Computed values

Task: estimate the GGA-PBEsol result for Co4CuAg (No. 123) ((1+1) SL).
Answer: atomic volume 11.7 Å³/atom

Q: What does WC give for TaNbCo8Cu2 (P-4m2) (1 + 1 superlattice)?
A: The atomic volume is 11.7 Å³/atom.

As measured, InP (F-43m) has a volume of 25.41 Å³/atom (diffraction).
Task: estimate the SOGGA result for rock-salt InP (Fm-3m).
Answer: atomic volume 20.0 Å³/atom

Q: What does GGA-PBEsol give for Hf2TaWSi2 (No. 31) ((2+2) SL)?
A: The atomic volume is 16.7 Å³/atom.

Measurements on IrGe (Pnma) find a volume of 15.37 Å³/atom (diffraction).
Q: What does PET-OMat-S (machine-learned potential) give for IrGe (No. 62)?
A: The atomic volume is 16.0 Å³/atom.

Task: estimate the GGA-PBEsol result for CsLaCdS3 (No. 63).
Answer: atomic volume 30.0 Å³/atom

Task: estimate the PET-OMat-S (machine-learned potential) result for Mo2CoPt (No. 139).
Answer: atomic volume 14.2 Å³/atom

Q: What does PET-OMAD-S (machine-learned potential) give for Zn2TaN3 (No. 36)?
A: The atomic volume is 12.5 Å³/atom.

Q: What does GGA-PBEsol give for CuAgO3 (No. 3) ((2+2) SL)?
A: The atomic volume is 11.1 Å³/atom.

Task: estimate the HSE result for Zn2Cd2SSeTe2 (P-4) (2 + 2 superlattice).
Answer: atomic volume 27.9 Å³/atom

Experimentally, CuAlO2 (P63/mmc) has a volume of 9.99 Å³/atom (diffraction).
Task: estimate the MACE-MPA-0 (machine-learned potential) result for 2H delafossite CuAlO2.
Answer: atomic volume 10.3 Å³/atom

Experimentally, SnSe2 (P-3m1) has a volume of 25.73 Å³/atom (diffraction).
Q: What does PBEsol+D3(BJ) give for 4H-SnSe2 (remark: doubtful: it relaxed to a cell whose proportions differ from the given one's by over 8%)?
A: The atomic volume is 23.7 Å³/atom.

Task: estimate the PET-MAD-S 1.6+D3(BJ) (machine-learned potential) result for 4H-SnS2.
Answer: atomic volume 22.9 Å³/atom

Task: estimate the GGA-PBEsol result for CsCl-type RuSi (Pm-3m).
Answer: atomic volume 12.3 Å³/atom

When GeO2 (P42/mnm) is measured, the volume is 9.23 Å³/atom (diffraction).
Task: estimate the HSE result for β-cristobalite-type GeO2 (No. 122) (remark: doubtful: two programs disagree under PBEsol).
Answer: atomic volume 16.6 Å³/atom

As measured, V3Sn (Pm-3n) has a volume of 15.23 Å³/atom (diffraction).
Task: estimate the GGA-PBEsol result for A15 V3Sn.
Answer: atomic volume 14.7 Å³/atom